Computed values

Compound  Space group  System  observed  Method  Remark  Cell volume per atom [A^3/atom]
monoclinic NbP4  C2/c  -  -  DFT-PBEsol  -  17.0
tetragonal ordered Cd0.8Hg0.2Se0.2Te0.8  I-4  +2.4% uniaxial strain along [110]  -  DFT-PBEsol  -  33.1
cubic CuNiTe  F-43m  -  -  r2SCAN+SOC  -  16.5
monoclinic tin sesquioxide  C2/m  -  -  DFT (LDA)  -  14.7
MgLa2SiO6  R-3  -  -  SevenNet-l3i5 (machine-learned potential)  -  11.4
orthorhombic AsGa6P5  Pmm2  -  -  DFT-r2SCAN  -  20.6
2H-tungsten diselenide  -  -2% uniaxial strain along [0001]  unstrained WSe2 (P63/mmc): volume 20.15 Å³/atom (diffraction)  DFT (LDA)  -  19.2
orthorhombic ordered AlP0.5Sb0.5  Pmc21  +0.5% biaxial strain in the (001) plane  -  PET-OMat-S+D3(BJ) (machine-learned potential)  -  24.5
monoclinic GePdS4  P2/m  -  -  DFT (LDA)  -  18.6
orthorhombic CSi7  Pmm2  -1.2% uniaxial strain along [010]  -  DFT (LDA)  -  16.8
monoclinic nickel tungstate  P2/c  -2% biaxial strain in the (001) plane  unstrained NiWO4 (P2/c): volume 10.65 Å³/atom (diffraction)  DFT-HSE06  not the ground state  10.4
V2S3  R-3c  -  -  HISS  -  14.9
AlB2-type calcium disilicide  -  at 5 GPa  CaSi2 (P-3m1) at ambient pressure: volume 22.25 Å³/atom (diffraction)  DFT-HSE06  -  18.9
Ba2Sc2O5  P4/mmm  -  -  r2SCAN+D3(BJ)  -  15.5
ZrSSe  P21/m  -  -  optPBE-vdW  -  25.3
cubic GePtZr  F-43m  -  GePtZr (Pnma): volume 16.91 Å³/atom (295 K, diffraction)  MACE-MPA-0 (machine-learned potential)  -  19.8
BaCuSi2P3  P21/m  -  -  AM05  -  21.0
orthorhombic AlRuTa2  Immm  -  -  DFT-r2SCAN  -  15.9
CaMnSi2O6  R-3  -2% uniaxial strain along [11-20]  unstrained CaMnSi2O6 (C2/c): volume 11.48 Å³/atom (diffraction)  DFT-r2SCAN  -  12.6
orthorhombic Cu3Ni  Pmmm  -  -  EAM (force field)  -  11.6
orthorhombic NbSiW  Fmmm  -  -  DFT-PBEsol  -  15.1
Hf2Zr4Ga3N3  P1  -  -  DFT-HSE06  -  15.8
monoclinic HfS5SeSn2  Cm  -4.5% uniaxial strain along [001]  -  optB88-vdW  -  23.6
monoclinic Ba2Bi2O2Se3  C2/m  -  Ba2Bi2O2Se3 (P21/c): volume 26.45 Å³/atom (295 K, diffraction)  DFT-PBEsol  -  25.8